Simulation summary

Crystal; Symmetry; Case; Method; Result; observed
CoNi₃Si₈; Pm3̄m; +0.8% equibiaxial strain in (110); SevenNet-0 (machine-learned potential); volume 13.3 Å³ per atom; -
beta-N₄Si₃; -; uniaxial strain ε = +0.8% along [0001]; SevenNet-l3i5 (machine-learned potential); volume 10.7 Å³ per atom; unstrained N4Si3 (P63/m): volume 10.40 Å³/atom (295 K, diffraction)
GaSbBr6; -; sheet, +1.5% biaxial strain in its plane; HSE06@PBE; calculated band gap 3.01 eV; -
ordered SnS₀.₅Se₀.₅; -; ultrathin sheet; DFT-PBEsol; ionization potential 4.34 eV; -